Simulation summary

formula; symmetry; system; measured; method; remark; result
Al13C2; R-3m; -; -; DFT-PBEsol; -; formation enthalpy 0.3 eV/atom
Zr2SiGe3; C2; in the Ti2SiGe3 lattice; -; OFR2; -; density of states N(E) averaged over approximately E_F ± 0.2 eV 0.293 states/eV per atom
Sn6Ge5C; P3m1; -; -; vdW-DF-cx; doubtful: it includes the strain energy of another functional's geometry; formation enthalpy 0.3 eV/atom
Mg6Cd2Zn4Te3Se9; Pm; on the lattice of Mg6Cd2Zn4Te3S9; -; DFT-PBEsol; -; calculated E_g^dir 0.238 eV
carbon dioxide; Pnma; P = 2 GPa; CO2 (alpha-CO2 (cubic), Pa-3): highest zone-centre phonon 2344 cm⁻¹ (film, 65 K, infrared transmission spectroscopy); DFT (LDA); without LO-TO splitting; highest Γ-point phonon frequency 2446 cm⁻¹
Ga2Au2Pd3; C2/m; -; -; DFT-r2SCAN; -; formation enthalpy -0.4 eV/atom
Ni6Ti4ScMg; I4/mmm; uniaxial strain ε = -1.6% along [110]; -; MACE-MPA-0 (machine-learned potential); -; volume per atom 14 Å³/atom
Zn2NiCoSc2; C2/m; -; -; DFT-PBEsol; -; "reflectance at 589 nm 58.97 %; real refractive index (589 nm) 2.871; k at 589 nm 3.607; real refractive index (193 nm) 1.354; k at 193 nm 1.747"